First-principles data

compound, space group, functional, bulk modulus [GPa], experiment
orthorhombic SnGeO4, Cmmm, PBE, 188, -
Ag, Fm-3m, PET-OMAD-S (machine-learned potential), 112, bulk modulus = 104 GPa (300 K)
tetragonal Pb2HfZrO6, P4/mmm, MACE-MPA-0 (machine-learned potential), 166, -
monoclinic Cd3ZnSe3S, Pm, PBE, 49, -
SnSi3, Fmm2, GFN1-xTB (tight binding), 76, -
orthorhombic Ta2W3Mo, Cmm2, PET-OMat-S (machine-learned potential), 247, -
orthorhombic Ag4In7Bi, Amm2, MACE-MPA-0 (machine-learned potential), 45, -
Si2GeC, P-4m2, GFN1-xTB (tight binding), 125, -
rhombohedral MgZn3Si4N8, R-3m, SevenNet-l3i5 (machine-learned potential), 246, -
rhombohedral Ni3SnPbS2, R-3m, PBE, 61, -
monoclinic Sc3Al2InN6, Cm, PET-MAD-S 1.6+D3(BJ) (machine-learned potential), 189, -
cubic In3GaSb4, P-43m, PET-OMAD-S (machine-learned potential), 42, -
Ti4CoIrNi2Si4, Pm, MACE-MPA-0 (machine-learned potential), 171, -
TaPO5, P4/nmm, PBE, 119, -
trigonal Hf3CN2, P-3m1, PBEsol, 277, -
B1 AlN, -, SevenNet-0 (machine-learned potential), 271, bulk modulus = 304 GPa (shock compression equation of state)